DFT results

molybdenum mononitride, (11-20)-oriented slab, t ≈ 9 Å, outermost Mo atoms replaced with Ti / PBE / work function: 3.74 eV
(11-20) GeSnC2 surface [#160], film thickness 3.4 Å / WC / work function: 4.12 eV
PtPd, (101) film, about 14 Å thick ({111} on the underlying cubic axes) / PBEsol / work function: 5.60 eV
InBiPCl [R3m], sheet, 3 layers / PBE+D3 (remark: doubtful) / work function: 5.59 eV
BiScSTe2, substitutional Zn on the Sc site in a sheet, doped with 25% zinc / LAK (remark: doubtful) / work function: 5.87 eV
(010) PtNiGe2 surface [#26], film thickness 6.0 Å / PBEsol / work function: 4.78 eV
(100) RuAsP surface [#31], film thickness 5.8 Å / LDA / work function: 4.93 eV
TiSSe [#156], two-dimensional crystal, 3-layer-thick film / optB88-vdW (remark: doubtful) / work function: 5.60 eV
ruthenium metal, (10-10)-oriented slab, thickness t ≈ 9 Å / PBEsol / work function: 4.86 eV
molybdenum diselenide [#11], two-dimensional crystal, 3-layer-thick film / r2SCAN+D3(BJ) / work function: 5.36 eV [measured: MoSe2 (hexagonal monolayer, P63/mmc): work function = 4.35 eV (monolayer, film, 300 K, UPS)]
(110) TiRhCoAl surface [#99], film thickness 4.2 Å / PBEsol / work function: 4.63 eV
LuAl3 [P63/mmc], (0001) surface, 4.6 Å film / PBEsol / work function: 3.61 eV
(100) SrAg2As2 surface [#129], film thickness 6.6 Å / LDA / work function: 4.44 eV
(001) rock-salt zirconium mononitride surface [#225], film thickness 11.5 Å / PBE / work function: 2.36 eV [measured: ZrN (Fm-3m): work function = 3.9 eV]
(11-20) InAlBi2 surface [#166], film thickness 6.4 Å / rev-vdW-DF2 / work function: 4.23 eV
RuCoGeSi, (100)-oriented slab, ca. 14 Å thick, in the ordered crystal's own setting, outermost Ge sites occupied by Pb / r2SCAN (remark: doubtful) / work function: 3.90 eV
(100) TiNiSi2 surface [#59], film thickness 7.7 Å / LDA / work function: 4.82 eV
(001) silicon-II surface, film thickness 6.6 Å / BLYP / work function: 3.95 eV [measured: Si (Fd-3m): work function = 4.85 eV (single crystal, (001) face, 2x1 reconstructed clean surface)]
3R-tantalum(IV) sulfide, two-dimensional crystal, 4-layer-thick film / r2SCAN+D3(BJ) / work function: 6.08 eV [measured: TaS2 (P63/mmc): work function = 5.6 eV]
CrTiHfN3 [I4mm], (110) surface, 4.3 Å film / PBEsol / work function: 2.75 eV
Ti2Al2CN [Imm2], (010) surface, 4.2 Å film / PBE / work function: 3.74 eV
(100) HfWO4 surface [#65], film thickness 6.8 Å / PBEsol / work function: 4.47 eV
carbon, substitutional B atom in a sheet, doped with 12.5% boron / PBEsol / work function: 5.51 eV
(110) Ti3Co2NiSi3 surface [#38], film thickness 6.9 Å / PBEsol / work function: 4.20 eV
FeB-type HfSi [Pnma], (100) surface, 3.4 Å film / LDA / work function: 2.98 eV
Ti [P6/mmm], (0001) surface, 4.7 Å film / PBEsol / work function: 4.05 eV [measured: Ti (hcp, P63/mmc): work function = 4.45 eV ((0001) face)]
AuGaAl, (110)-oriented slab, t ≈ 11 Å, outermost Al atoms replaced with Mg / PBEsol / work function: 4.22 eV
(110) half-Heusler niobium iron antimonide surface, film thickness 4.2 Å / PBE (remark: doubtful) / work function: 4.16 eV
(001) arsenopyrite-type RuSbS surface, film thickness 8.6 Å / LDA / work function: 4.88 eV
delta′-NbN [P63/mmc], (10-10) surface, 10.2 Å film / PBEsol / work function: 3.77 eV [measured: NbN (phase not stated): work function = 3.92 eV]
WMoTe4 [#6], two-dimensional crystal, 2-layer-thick film / LDA / work function: 4.68 eV
PdNiGaAs [Pmn21], (010) surface, 5.6 Å film / LDA / work function: 5.16 eV